Computed values

PBE+D3(BJ) gives MgO₂Sn (P4mm, tetragonal) (4 GPa) a volume of 15.0 Å³/atom.

PBE+D3(BJ) predicts that AuO₃S (P2₁/m, monoclinic) has a density of 6.564 g/cm³, a mean distance to the nearest neighbour of 1.676 Å, a lattice constant a of 5.434 Å, a lattice constant b of 6.577 Å, a lattice constant c of 7.851 Å and a mean distance from the Au site to its first shell of neighbours of 2.207 Å.

Tersoff (force field) predicts that zinc-blende GeSi (+2.4% biaxial strain in (110), no Poisson relaxation) has a lowest optical phonon at the zone centre (negative if imaginary) of 414.1 cm⁻¹.

DFT-LDA predicts that Co₂Si₂TiV (P2₁/m, monoclinic) (ε_biax = -2% in the (001) plane) has a longest distance from Co to its first shell of neighbours of 2.291 Å and a strain normal to the (001) plane of 1.675 %.

DFT (PBE) gives a sheet of Hf4S3Te3Se2 (-1% biaxial strain in its plane) a mean distance to the nearest neighbour of 2.646 Å, a height between the outermost atoms of 3.976 Å, a shortest distance from Te to its first shell of neighbours of 2.879 Å and a longest distance from Te to its first shell of neighbours of 2.918 Å.

SevenNet-l3i5 (machine-learned potential) predicts that Ti2Rh5Ni2Al5 (P4mm) has an elastic constant C44 of 74.77 GPa.

DFT (PBEsol) gives Ba2Bi2O2Se3 (C2/m) (+1.5% uniaxial strain along [010]) a volume of 26.3 Å³/atom. In the lab, unstrained Ba2Bi2O2Se3 (P21/c) shows a volume of 26.45 Å³/atom (295 K, diffraction).

DFT (PBEsol) predicts that Sc₃Ta₂ (P3m1, trigonal) has a density of 8.093 g/cm³, a mean distance to the nearest neighbour of 3.014 Å, a lattice constant a of 3.048 Å, a lattice constant c of 25.33 Å and a mean distance from the Sc site to its 12 nearest neighbours of 3.090 Å.

DFT (PBE) predicts that Ag₃Pd₃Sn₂ (Pmm2, orthorhombic) (at the lattice parameters of Ag₃Cu₃Sn₂) has a density of states within about 0.2 eV of the Fermi level of 0.387 states/eV per atom.

AM05 predicts that CN₂NbTi₂ (P3m1, trigonal) (remark: doubtful: it includes the strain energy of another functional's geometry) has a formation energy of -1.37 eV/atom.

DFT (PBEsol) gives Cu₃Mg₂O₅ (Imm2, orthorhombic) a volume of 11.4 Å³/atom.

DFT (PBEsol) gives a sheet of Zr2P2ClBr a formation energy of -1.15 eV/atom.